DD-r2SCANH predicts that C11H9O10 (R3) has a computed VBM–CBM gap of 8.27 eV. HSE gives ZrPbBa2O6 (Fm-3m) a computed VBM–CBM gap of 3.82 eV. DD-r2SCANH with spin-orbit coupling gives CdBiO2Cl (P2_1/m) a computed VBM–CBM gap of 4.90 eV. As measured, BPS4 (alloy, Ibam) has a band gap of 3.3 eV (UV-vis-NIR spectroscopy). GW (G₀W₀@r2SCAN) gives BPS4 (I-4) a computed VBM–CBM gap of 3.85 eV. r2SCAN+rVV10 gives WBa2S4Cl2 (C2) a computed VBM–CBM gap of 1.87 eV. r²SCAN gives La3GdO6 (P3m1) a computed VBM–CBM gap of 4.26 eV. DD-RSH-CAM with spin-orbit coupling predicts that Mg2PbI6 (P-31m) has a computed VBM–CBM gap of 3.71 eV. HSE gives SrPbO4H4 (P2) a computed VBM–CBM gap of 4.01 eV. r2SCAN+rVV10 predicts that BiCuK6O2 (C2/m) has a computed VBM–CBM gap of 0.96 eV. DD-r2SCANH gives SiS2 (Pmna) a computed VBM–CBM gap of 4.76 eV. vdW-DF3-opt2 predicts that CaBaN (P-3m1) has a computed VBM–CBM gap of 0.00 eV. r2SCAN+rVV10 predicts that YOs2Si2 (I4/mmm) has a computed VBM–CBM gap of 0.00 eV.